DFT results

- Zn16ReP7N24 in P1, No. 1: r²SCANh mean atomic volume 10.6 Å3/atom
- Al4AsP3 in P2/m: DFT-r2SCAN mean atomic volume 21.2 Å3/atom
- CsLaTe2 in R-3m, No. 166: DFT-r2SCAN mean atomic volume 43.9 Å3/atom
- Ti29N35 in P-1, No. 2: OFR2 mean atomic volume 9.9 Å3/atom
- GdBi6Ge5SbTe14 in Cm: r²SCAN+rVV10 mean atomic volume 31.8 Å3/atom
- CaBi2O4 in C2/m, No. 12: r²SCAN+rVV10 mean atomic volume 16.7 Å3/atom
- Pt3SnBi2 in P6_3/mmc, No. 194: r²SCAN+rVV10 mean atomic volume 21.8 Å3/atom
- Na2BiNbO6 in R3, No. 146: SCAN mean atomic volume 13.4 Å3/atom
- Cr2VBO6 in P-1, No. 2: DFT-r2SCAN mean atomic volume 9.3 Å3/atom
- Ca2AgSi2 in C2/m: DFT-r2SCAN mean atomic volume 22.1 Å3/atom
- orthorhombic dimanganese boride: DFT-r2SCAN mean atomic volume 9.2 Å3/atom; vs expt.: Mn2B (I4/mcm): volume 9.29 Å³/atom (diffraction)
- TiGeTe4 in Cmc2_1, No. 36: r²SCAN+rVV10 mean atomic volume 28.4 Å3/atom